{"compound": "WCo₄Ga₃", "space_group": "P4/mmm, #123", "method": "DFT (r2SCAN)", "cell volume per atom [Å^3/atom]": 11.8}
{"compound": "Sc₄RuCo₂Zn", "space_group": "R3̄m, #166", "method": "r2SCAN+rVV10", "cell volume per atom [Å^3/atom]": 15.9}
{"compound": "YMn₂Ga₂", "space_group": "P4/nmm, #129", "method": "SevenNet-0 (machine-learned potential)", "cell volume per atom [Å^3/atom]": 17.9}
{"compound": "W2Ru7Co3", "space_group": "Pm", "method": "SevenNet-0 (machine-learned potential)", "cell volume per atom [Å^3/atom]": 13.7}
{"compound": "VNi5", "space_group": "Cmmm", "system": "+3% uniaxial strain along [001]", "method": "DFT (r2SCAN)", "cell volume per atom [Å^3/atom]": 10.8}
{"compound": "V₃NbRu₂", "space_group": "P4/mmm, #123", "method": "SevenNet-l3i5 (machine-learned potential)", "cell volume per atom [Å^3/atom]": 14.3}
{"compound": "CaAuGa₆", "space_group": "P4/mmm, #123", "system": "-1.5% isotropic strain within the (001) plane", "method": "DFT (r2SCAN)", "cell volume per atom [Å^3/atom]": 19.4}
{"compound": "FeRhNi₄", "space_group": "Amm2, #38", "method": "PET-OMat-S (machine-learned potential)", "cell volume per atom [Å^3/atom]": 11.6}
{"compound": "Ta₃WAs₄", "space_group": "Pm, #6", "method": "DFT (PBEsol)", "cell volume per atom [Å^3/atom]": 17.1}
{"compound": "In₃GaAs₂Sb₂", "space_group": "Amm2, #38", "system": "+1% isotropic strain within the (010) plane", "method": "DFT (r2SCAN)", "cell volume per atom [Å^3/atom]": 30.7}
{"compound": "antifluorite Li2Se", "space_group": "Fm-3m", "method": "DFT (PBEsol)", "cell volume per atom [Å^3/atom]": 17.5, "experimental value": "volume = 18.05 Å³/atom (diffraction)"}
{"compound": "CO₂", "space_group": "Pbcn, #60", "method": "rVV10", "remark": "doubtful: two programs disagree under rVV10", "cell volume per atom [Å^3/atom]": 14.2, "experimental value": "CO2 (Pa-3): volume = 14.82 Å³/atom (150 K, diffraction)"}
{"compound": "Ga₅H₉", "space_group": "I4mm, #107", "system": "under 0.5 GPa", "method": "r2SCAN+D3(BJ)", "cell volume per atom [Å^3/atom]": 15.0}
{"compound": "C₂₂H₁₆N₂", "space_group": "P2₁/c, #14", "system": "under 2 GPa", "method": "HSE06+D3", "cell volume per atom [Å^3/atom]": 8.9, "experimental value": "C22H16N2 (P21/c) at ambient pressure: volume = 10.29 Å³/atom (120 K, diffraction)"}
{"compound": "cubic CsPbBr₃", "system": "uniaxial strain ∥ [110]: +0.5%", "method": "PET-MAD-S 1.6 (machine-learned potential)", "cell volume per atom [Å^3/atom]": 41.9, "experimental value": "unstrained CsPbBr3 (Pm-3m): volume = 40.45 Å³/atom (diffraction)"}
{"compound": "Ni2CoAl4", "space_group": "P4/mmm", "method": "DFT (r2SCAN)", "cell volume per atom [Å^3/atom]": 13.1}
{"compound": "RbIrSbO₆", "space_group": "P312, #149", "method": "DFT (PBEsol)", "remark": "doubtful", "cell volume per atom [Å^3/atom]": 16.9}
{"compound": "RuWO5", "space_group": "Amm2", "system": "+1.5% biaxial strain in the (100) plane", "method": "DFT (r2SCAN)", "cell volume per atom [Å^3/atom]": 13.3}
{"compound": "Sn4S3Te", "space_group": "Amm2", "system": "-0.8% biaxial strain in the (100) plane", "method": "optB88-vdW", "cell volume per atom [Å^3/atom]": 27.0}
{"compound": "NiPd₂CuSn₄", "space_group": "C2/m, #12", "system": "uniaxial strain ∥ [001]: +2.4%", "method": "HISS", "cell volume per atom [Å^3/atom]": 18.8}
{"compound": "Ti4Mo3", "space_group": "Cm", "system": "at 15 GPa", "method": "DFT (r2SCAN)", "cell volume per atom [Å^3/atom]": 14.9}
{"compound": "Al₂TeS", "space_group": "P4/mmm, #123", "method": "DFT (PBEsol)", "cell volume per atom [Å^3/atom]": 21.0}
{"compound": "TiV4W", "space_group": "F-43m", "method": "DFT (PBEsol)", "cell volume per atom [Å^3/atom]": 14.0}
{"compound": "NbMoCo6", "space_group": "P4/mmm", "method": "DFT (r2SCAN)", "cell volume per atom [Å^3/atom]": 11.8}
{"compound": "La4PdIrSn8", "space_group": "Cm", "method": "DFT (r2SCAN)", "cell volume per atom [Å^3/atom]": 27.3}
{"compound": "Cu₇Sn", "space_group": "Fm3̄m, #225", "method": "r2SCAN-L", "cell volume per atom [Å^3/atom]": 13.0}
{"compound": "Ga4N2AsSb", "space_group": "P3m1", "method": "MACE-MPA-0 (machine-learned potential)", "cell volume per atom [Å^3/atom]": 18.2}
{"compound": "AgGe₂Te₃", "space_group": "C2/c, #15", "method": "CHGNet 0.3.0 (machine-learned potential)", "cell volume per atom [Å^3/atom]": 26.6}
{"compound": "YNi", "space_group": "P6₃/mmc, #194", "method": "PET-OMat-S (machine-learned potential)", "cell volume per atom [Å^3/atom]": 20.9, "experimental value": "YNi (Pnma): volume = 20.34 Å³/atom (diffraction)"}
{"compound": "TaNb₂Mo₃", "space_group": "I4/mmm, #139", "method": "DFT (r2SCAN)", "cell volume per atom [Å^3/atom]": 16.7}
{"compound": "In8Bi2AsP3", "space_group": "Pm", "method": "DFT (r2SCAN)", "cell volume per atom [Å^3/atom]": 25.2}
{"compound": "C₁₈H₁₂N₄", "space_group": "P1̄, #2", "system": "under 1.5 GPa", "method": "r2SCAN+D3(BJ)-ATM", "cell volume per atom [Å^3/atom]": 9.6, "experimental value": "C18H12N4 (P-1) at ambient pressure: volume = 11.19 Å³/atom (295 K, diffraction)"}